Ti3Al4 in #187
functional: DFT (r2SCAN)
formation enthalpy: -0.34 eV atom⁻¹

CsLiPtSe3 in P63/mmc
functional: vdW-DF-cx
formation enthalpy: -0.62 eV atom⁻¹

CsLaHf2O6 in Pmc21
functional: DFT (r2SCAN)
formation enthalpy: -3.48 eV atom⁻¹

LuCrSe3 in #62
functional: r²SCAN+rVV10
formation enthalpy: -1.38 eV atom⁻¹

KAgPdF6 in #82
functional: r²SCAN+rVV10
formation enthalpy: -1.88 eV atom⁻¹

KCu4Sb2 in #166
functional: DFT (r2SCAN)
formation enthalpy: -0.17 eV atom⁻¹

BaPtF6 in R-3
functional: DFT-PBE
formation enthalpy: -2.42 eV atom⁻¹

Mn2O3(OH) in P21/m
functional: r²SCAN+rVV10
formation enthalpy: -1.87 eV atom⁻¹

ordered Ga0.5Al0.5N in #33
functional: DFT-PBE
formation enthalpy: -0.90 eV atom⁻¹

gittinsite (CaZrSi2O7)
functional: DFT-PBE
formation enthalpy: -3.07 eV atom⁻¹

Mg2I2O9 in #8
functional: DFT (r2SCAN)
formation enthalpy: -0.98 eV atom⁻¹

LaBi in Pm-3m
functional: DFT-PBE
formation enthalpy: -0.83 eV atom⁻¹
measured: LaBi (NaCl type, Fm-3m): formation enthalpy = -53 kcal/mol

Ca2EuNbO6 in #146
functional: DFT (r2SCAN)
formation enthalpy: -3.19 eV atom⁻¹

ScTiN2 in R-3m
functional: DFT-PBE
formation enthalpy: -1.82 eV atom⁻¹

Sc2CoIn in #123
functional: DFT-PBEsol
formation enthalpy: -0.45 eV atom⁻¹

Na4Cu2Hg2S5 in #42
functional: DFT (r2SCAN)
formation enthalpy: -0.72 eV atom⁻¹

RbMn2AsS in #107
functional: hybrid DFT (HSE06)
formation enthalpy: -0.94 eV atom⁻¹

Ce2Ir6B3 in #187
functional: DFT-PBE
formation enthalpy: -0.67 eV atom⁻¹

Cs2LiScP2 in #72
functional: HSEsol
formation enthalpy: -0.88 eV atom⁻¹

2H-molybdenum(IV) telluride
functional: r²SCAN+rVV10
formation enthalpy: -0.31 eV atom⁻¹
measured: MoTe2 (P21/m): formation enthalpy = -84 kJ/mol (powder, 298.15 K, quoted from O'Hare and Hope)

RbCuBr4 in #14
functional: r²SCAN+rVV10
formation enthalpy: -0.85 eV atom⁻¹

CaZnSi in P63/mmc
functional: DFT (r2SCAN)
formation enthalpy: -0.53 eV atom⁻¹

Ti2TaGeB4 in #156
functional: DFT (r2SCAN)
formation enthalpy: -0.87 eV atom⁻¹

Mn2PCl in P4mm
functional: r²SCAN+rVV10
formation enthalpy: -0.62 eV atom⁻¹